According to r2SCAN meta-GGA, V3Fe4Ga (Im-3m) has a formation energy of 0.0 eV atom⁻¹.
According to r2SCAN meta-GGA, Sr2MoOS3 (P1, triclinic) has a formation energy of -2.0 eV atom⁻¹.
At the r2SCAN meta-GGA level, Cd3Sn (Pm-3m) shows a formation energy of 0.1 eV atom⁻¹.
According to r2SCAN meta-GGA, the Ce-Sm-Ru compound CeSm2Ru2 (C2/c, monoclinic) has a formation energy of -0.4 eV atom⁻¹.
According to r2SCAN meta-GGA, the Nb-Pd compound Nb5Pd (Cmmm, orthorhombic) (spin polarization neglected) has a formation energy of -0.1 eV atom⁻¹.
According to r2SCAN meta-GGA, the Fe-Ni compound Fe2Ni (I4/mmm, tetragonal) has a formation energy of -0.1 eV atom⁻¹.
According to r2SCAN meta-GGA, Ti2MnFeRu4 (P4/mmm) has a formation energy of -0.4 eV atom⁻¹.
At the r2SCAN+rVV10 level, PtWSe4 (P-3m1) shows a formation energy of -0.3 eV atom⁻¹.
At the r2SCAN meta-GGA level, barium samarium manganese antimonide (BaSm2Mn2Sb4) (I-42d, tetragonal) shows a formation energy of -0.8 eV atom⁻¹.
At the r2SCAN+U level, CoO2 (Pa-3) shows a formation energy of -0.8 eV atom⁻¹.
At the r2SCAN+U level, nickel cobalt molybdenum oxide (Ni2CoMoO6) (Pc, monoclinic) shows a formation energy of -1.5 eV atom⁻¹.
As measured, KAuCl4 (P21/c) has a formation enthalpy of -1.052 eV/atom (isoperibol solution calorimetry). According to HSE06 hybrid DFT, potassium tetrachloroaurate(III) (Cmcm, orthorhombic) has a formation energy of -1.0 eV atom⁻¹.